{"compound": "YScN2", "space_group": "P4/mmm", "system": "+0.8% uniaxial strain along [110]", "method": "PBE", "lowest optical phonon frequency at Γ (imaginary shown as negative) [cm^-1]": -182.3}
{"compound": "hcp scandium", "space_group": "P63/mmc, hexagonal", "method": "PBE", "volume per atom [A^3/atom]": 24.6, "measured": "volume 24.81 Å³/atom (diffraction)"}
{"compound": "vanadium sesquioxide", "space_group": "Pnma, orthorhombic", "system": "on the lattice of Ti2O3", "method": "PBE", "total magnetic moment per atom [Bohr magnetons per atom]": 0.69}
{"compound": "ZnLiAl", "space_group": "P4mm", "method": "SevenNet-0 (machine-learned potential)", "volume per atom [A^3/atom]": 17.3}
{"compound": "Fe5Co3PtNi", "space_group": "Amm2", "system": "+2% biaxial strain in the (001) plane", "method": "LDA (VWN)", "mean density of states in a window of roughly ±0.2 eV centred on E_F [states/eV per atom]": 1.233, "spin polarisation in the vicinity of the Fermi level [%]": -23.00, "largest single-site spin moment (m_max) [μB]": 2.604}
{"compound": "HfZrN2F2", "space_group": "P-4m2, tetragonal", "system": "+3% uniaxial strain along [110]", "method": "PBEsol", "remark": "without LO-TO splitting", "top zone-centre optical mode [cm^-1]": 647}
{"compound": "NiAu2O4", "space_group": "I41/a", "system": "-0.5% biaxial strain in the (001) plane", "method": "MACE-MPA-0 (machine-learned potential)", "remark": "doubtful: it relaxed to a cell whose proportions differ from the given one's by over 8%", "volume per atom [A^3/atom]": 12.1}
{"compound": "gamma-TiCu", "space_group": "P4/nmm, tetragonal", "system": "at 15 GPa", "method": "EAM (force field)", "volume per atom [A^3/atom]": 13.3, "measured": "TiCu (P4/nmm) at ambient pressure: volume 14.22 Å³/atom (diffraction)"}